Calculations on a two-dimensional crystal of TiSSe with r²SCAN yield a density of states within about 0.2 eV of the Fermi level of 0.199 states/eV per atom.
Calculations on cubic LaB6 [Pm-3m, no. 221] with GGA-PBEsol yield a density of states within about 0.2 eV of the Fermi level of 0.129 states/eV per atom, a shear modulus (Hill average) of 134.4 GPa, a Young's modulus (Hill average) of 323.2 GPa, an elastic constant C11 of 489.5 GPa, an elastic constant C12 of 26.91 GPa and an elastic constant C44 of 91.91 GPa. Experimentally, it has a Young's modulus of 479 GPa (298 K), a C11 of 474 GPa (single crystal, 200 K, ultrasonic), a C12 of 18 GPa (single crystal, 200 K, ultrasonic) and a C44 of 90.1 GPa (single crystal, 300 K, sound velocity).
Calculations on tetragonal SiWO5 [I4mm, no. 107] with MACE-MPA-0 (machine-learned potential) yield a volume of 15.3 Å³ per atom.
With GW (G0W0 from PBE), we obtain for griceite (LiF) (P = 5 GPa) a computed smallest direct gap of 14.34 eV. In experiments on LiF (Fm-3m) at ambient pressure, the band gap is 13.6 eV (direct).
With LDA, we obtain for cubic Sr2MnWO6 [Fm-3m, no. 225] (at the lattice parameters of Sr2CuWO6) (remark: doubtful: the cell isn't fully relaxed) a density of states within about 0.2 eV of the Fermi level of 0.335 states/eV per atom, a spin polarisation near the Fermi level of -77.65 % and a largest spin moment on one atom of 1.282 μB. Measurements on unstrained Sr2MnWO6 (P21/c) find an ordered moment of 4.54 μB (for Mn, 2.4 K, neutron powder diffraction).
Calculations on trigonal InGa3SeS3 [P3m1, no. 156] ((0001) biaxial strain, ε = +0.8%) with LDA yield an energy relative to the unstrained cell of 1.081 meV/atom and a mean in-plane stress, positive in tension of 0.987 GPa.
With PET-OMat-S+D3(BJ) (machine-learned potential), we obtain for trigonal Bi3Te2Se [P3m1, no. 156] a lowest optical phonon at the zone centre (negative if imaginary) of 17.87 cm⁻¹.
Calculations on trigonal InAl3N4 [P3m1, no. 156] ((0001) biaxial strain, ε = -1%) with GGA-PBE yield a computed band gap of 1.34 eV.